DFT results

* Sn2SiGe3(11-20) surface (P3m1, no. 156), 4.2 Å film, hydrogen-capped: DFT-PBEsol computed smallest valence-to-conduction band gap at the same k-point 1.915 eV
* β-GaSe, atomically thin sheet, 3 layers: HSE06@PBE computed smallest valence-to-conduction band gap at the same k-point 2.164 eV; vs measured: bulk GaSe (P63/mmc): smallest direct gap 1.97 eV (powder, diffuse reflectance)